Calculated properties

Formula	Symmetry	System	Theory	Result	observed
Hf6 Ni1 Sb2	P6̄2m, no. 189	-	DFT-r2SCAN	spin polarization of the current (negative for minority spin) 0.0 %; min. plasma freq. over all directions 1.39 eV; max. eigenvalue of the ω_p tensor 5.42 eV; product of bulk resistivity and electron mean free path 18.1 10⁻¹⁶ Ω m²; ρ_0λ along the optimal transport axis 7.0 10⁻¹⁶ Ω m²; ρλ along the worst axis 89.8 10⁻¹⁶ Ω m²	-
CaCrO₄ (calcium chromate(VI))	I4₁/amd, no. 141	-	r2SCAN, of the electrons alone, at long wavelengths	optical refractive index 1.847; Δn 0.104	-
Nb2 Pt3 Se8	Pbam, no. 55	-	the Wannier-Mott model (on r2SCAN's masses and permittivity)	exciton Bohr radius (Wannier-Mott model) 18.0 Å; excitonic binding energy E_B from the Mott–Wannier model 0.032 eV	-
Li2 Mg1 S2	P3̄m1, no. 164	temperature: 300, bands: hse06, carriers: holes, doping: 19	derived from HSE06 and from r2SCAN's bands fitted to HSE06's (with spin-orbit coupling)	computed E_g (with SOC) 4.62 eV	-
RbNaNb2O6	Pm	-	DFT-r2SCAN	computed direct gap E_g^dir 2.83 eV	-
B19 MoRh	Pmma	-	DFT (LDA)	TDDFT absorption depth at 30.4 nm 6.1 nm; TDDFT absorption depth at 58.4 nm 4.6 nm; 30.4 nm reflectivity calculated with time-dependent DFT 4.43 %; 58.4 nm reflectivity calculated with time-dependent DFT 31.4 %	-
Li1 Mg1 Pt1 Sb1	F4̄3m, no. 216	-	DFT-r2SCAN	enthalpy of formation -0.5 eV per atom	-
Al1 Be1 Si2 Y1	P3m1, no. 156	-	DFT-r2SCAN	V/N 19 Å^3/atom	-
Mg3P2	P-4m2	-	DFT-HSE06	enthalpy of formation -0.7 eV per atom	Mg3P2 (Ia-3): formation enthalpy -464.6 kJ/mol (298 K, relative to white phosphorus)
Be1 Rh3 Si1 Zn1	P3m1, no. 156	-	DFT-r2SCAN	resistivity ρ at 300 K 4 μΩ·cm	-
B2 Li2 O10 Si3	I4̄2d, no. 122	-	DFT-HSE06	computed direct gap E_g^dir 8.35 eV	-
K (elemental potassium)	P6₃/mmc, no. 194	-	DFT-r2SCAN	V/N 79 Å^3/atom	K (Im-3m): volume 72.23 Å³/atom (78 K, diffraction)
CrB-type HfAl	-	-	DFT-PBEsol	enthalpy of formation -0.4 eV per atom	formation enthalpy -79.79 kJ/mol (direct synthesis calorimetry)
I1 In1 Te1	P3m1, no. 156	-	r2SCAN+rVV10	enthalpy of formation -0.5 eV per atom	-
Cu1 Ge1 P1 S1	Pca2₁, no. 29	-	DFT-r2SCAN	enthalpy of formation -0.3 eV per atom	-
Cl1 H1 Si1	P2₁/m, no. 11	-	rev-vdW-DF2	V/N 20 Å^3/atom	-
Li3 Pd2 Si2 Zn1	R3m, no. 160	-	DFT-r2SCAN	plasma energy (minimum over polarisation directions) 6.92 eV; solar absorption efficiency of a flat surface 26 %; localized surface plasmon resonance quality factor −ε_1/ε_2 at 633 nm 3.69; 633 nm reflectivity 85 %; T_vis (daylight, 10 nm thick film) 74 %	-
D019 Fe₃Ge	-	-	DFT-r2SCAN	RMS Fermi velocity v_F,rms 4.50 10⁵ m/s; squared plasma energy (ħω_p)² of the majority spin channel less that of the minority channel 15.9 eV²	-
α-quartz germanium oxide	P3₁21, no. 152	-	DFT-r2SCAN	ε(0) 6	GeO2 (P42/mnm): static permittivity 14.5 (single crystal, in the basal plane, infrared reflectance)
zinc-blende magnesium monosulfide	-	-	DFT-r2SCAN	V/N 23 Å^3/atom	MgS (Fm-3m): volume 17.61 Å³/atom (diffraction)
Sr2HfZrO6	I4/m	-	DFT-r2SCAN	ion-clamped dielectric constant 4.17; frequency of the softest optical mode at the Brillouin-zone center -79 cm⁻¹; frequency of the highest optical mode at the Γ point (LO–TO splitting included) 819 cm⁻¹	-
Rb2Ge2O5	R32	gap: HSE06, wavelength: 589, thickness: 500	r2SCAN+rVV10 with independent particles and HSE06's gap, at 589 nm	refractive index at 589 nm (for photon energies below the direct gap) 1.61; Δn at 589 nm (for hν < direct E_g) 0.031	-
Lu1 Rh3	Pm3̄m, no. 221	-	r2SCAN, from the optical spectrum	free-carrier plasma energy 5.86 eV	-
B4 Ho1 Ni1	I4/mmm, no. 139	-	DFT-r2SCAN	minimum over directions of the r2SCAN phonon-limited resistivity ρ at 300 K 30.21 μΩ·cm; ρ_max/ρ_min over crystal directions in r2SCAN 1.1; phonon-limited resistivity at 77 K from the Ziman formula (r2SCAN) 2.70 μΩ·cm; phonon-limited TCR at 300 K 0.486 % per K; r2SCAN Drude scattering time τ at 300 K 18.9 fs; plasma energy ħω_p (r2SCAN) 2.84 eV	-